Calculated properties

- Ag$_3$LiS$_2$ in Ibam, -1.5% uniaxial strain parallel to [100]: CHGNet 0.3.0 (machine-learned potential) cell volume per atom 21.6 Å³ per atom
- layered hexagonal NSc, initialized in the wurtzite phase: DFT (PBE) cell volume per atom 13.5 Å³ per atom; vs measured: NSc (Fm-3m): volume = 10.94 Å³/atom (diffraction)
- pyrochlore O$_7$Pb$_2$Ta$_2$: DFT (PBE) cell volume per atom 14.4 Å³ per atom
- CaIn in Pm$\bar{3}$m, +2% uniaxial strain parallel to [111]: PW91 cell volume per atom 29.6 Å³ per atom
- V2AlC MAX phase in P63/mmc, +3% uniaxial strain along [0001]: PET-OMat-S (machine-learned potential) cell volume per atom 12.2 Å³ per atom
- B$_2$CoNi$_3$ in Fmm2, -2% uniaxial strain parallel to [001]: DFT (PBEsol) cell volume per atom 8.4 Å³ per atom
- Pd2GeSi in P21: PET-OMAD-S (machine-learned potential) cell volume per atom 14.8 Å³ per atom
- V6PtPd in Pm-3, +1.5% biaxial strain in the (001) plane: DFT (PBEsol) cell volume per atom 13.7 Å³ per atom
- La6AlSb in P4/mmm: PET-OMat-S (machine-learned potential) cell volume per atom 31.2 Å³ per atom
- B-Gd$_2$O$_3$, -1.2% (001) biaxial strain: CHGNet 0.3.0 (machine-learned potential) cell volume per atom 14.6 Å³ per atom; vs measured: unstrained Gd2O3 (Ia-3): volume = 15.80 Å³/atom (293 K, diffraction)
- C$_2$Cs$_2$Pd in P$\bar{3}$m1: rSCAN cell volume per atom 29.5 Å³ per atom; vs measured: volume = 29.02 Å³/atom (diffraction)
- KLaO$_6$Ti$_2$ in Amm2: DFT (PBEsol) cell volume per atom 11.8 Å³ per atom
- N$_4$NbZr$_3$ in Cmmm: PET-OMat-S (machine-learned potential) cell volume per atom 11.8 Å³ per atom
- In4GaSb5 in R3m: MACE-MPA-0 (machine-learned potential) cell volume per atom 34.9 Å³ per atom
- Cu$_5$Mn in P2/m, +0.75% uniaxial strain parallel to [001]: DFT (PBE) cell volume per atom 12.4 Å³ per atom
- cubic perovskite BaO$_3$Zr, Amm2 starting geometry: DFT (PBEsol) cell volume per atom 14.6 Å³ per atom; vs measured: volume = 14.73 Å³/atom (diffraction)
- In$_2$O$_3$ in Pnma: DFT (PBE) cell volume per atom 12.7 Å³ per atom; vs measured: In2O3 (R-3c): volume = 12.61 Å³/atom (diffraction)
- Au$_2$CuSn$_3$ in C2/m, -1% uniaxial strain parallel to [010]: DFT (PBE) cell volume per atom 22.3 Å³ per atom
- Mo$_2$Se$_3$Te in P3m1: PBE+D3(BJ) cell volume per atom 20.8 Å³ per atom
- Ga2AlSbAs2 in Cm, +2% biaxial strain in the (001) plane: DFT (r2SCAN) cell volume per atom 25.4 Å³ per atom
- Ba$_2$O$_6$TiZr in Fm$\bar{3}$m: DFT (r2SCAN) cell volume per atom 13.8 Å³ per atom
- BaO$_6$SrTi$_2$ in Amm2: rigid-ion Morse (force field) (remark: doubtful) cell volume per atom 12.4 Å³ per atom
- B$_2$SiTi$_3$ in P6$_3$/mmc, -1.6% (0001) biaxial strain: DFT (PBE) cell volume per atom 12.9 Å³ per atom
- C$_6$Ta$_5$V in P$\bar{3}$m1: PET-OMat-S (machine-learned potential) cell volume per atom 10.9 Å³ per atom
- hexagonal BN, -1.6% uniaxial strain parallel to [1$\bar{1}$00]: DFT (LDA) cell volume per atom 8.7 Å³ per atom; vs measured: unstrained BN (P63/mmc): volume = 9.04 Å³/atom (diffraction)
- CoNi3Si8 in C2/m: PET-MAD-S 1.6 (machine-learned potential) cell volume per atom 12.7 Å³ per atom
- FeZn13 in C2/m: PET-OMAD-S (machine-learned potential) cell volume per atom 13.7 Å³ per atom; vs measured: volume = 14.66 Å³/atom (293 K, diffraction)
- rock-salt CsCl in Fm-3m: RPBE cell volume per atom 48.8 Å³ per atom; vs measured: volume = 43.24 Å³/atom (diffraction)
- GaBNP in P3m1: DFT (r2SCAN) cell volume per atom 11.9 Å³ per atom
- C$_3$Ti$_2$V in Immm, +1% (100) biaxial strain: DFT (PBEsol) cell volume per atom 9.6 Å³ per atom
- GeO$_8$Si$_2$Sn in Pm, under 5 GPa pressure: DFT (PBE) cell volume per atom 9.3 Å³ per atom
- Pb3ZnSeTe3 in R3m: PET-MAD-S 1.6 (machine-learned potential) cell volume per atom 39.5 Å³ per atom